Computed values

Co4SiP [P4/mmm] / DFT (r2SCAN) / V/N: 11.5 Å3/atom
Sm₃MgC [Pm3̄m, No. 221] / DFT (r2SCAN) / V/N: 26.7 Å3/atom
Hf₂VO₆ [Fdd2, No. 43] / DFT (PBE) / V/N: 13.3 Å3/atom
inverse spinel Co₂SnO₄ [Imma, No. 74] / DFT (r2SCAN) / V/N: 11.5 Å3/atom
Mn4Fe2BeSi2 [Amm2] / DFT (PBE) / V/N: 11.2 Å3/atom
BaZn [Cmcm, No. 63] / DFT (r2SCAN) / V/N: 37.7 Å3/atom
BiNiReO₆ [P1̄, No. 2] / r2SCAN+U / V/N: 15.3 Å3/atom
Ru₈B₇P [C2, No. 5] / DFT (r2SCAN) / V/N: 10.5 Å3/atom
Sr₅CuF₁₂ [Cmm2, No. 35] / DFT (r2SCAN) / V/N: 16.2 Å3/atom
Mg₂Cd₃S₅ [I4̄m2, No. 119] / r2SCAN+rVV10 / V/N: 23.9 Å3/atom
LiAsO₃ [R3̄, No. 148] / DFT (r2SCAN) / V/N: 16.6 Å3/atom; vs measured: LiAsO3 (C2/c): volume 11.80 Å³/atom (diffraction)
CaAgBr₃ [R3̄m, No. 166] / optB86b-vdW / V/N: 30.2 Å3/atom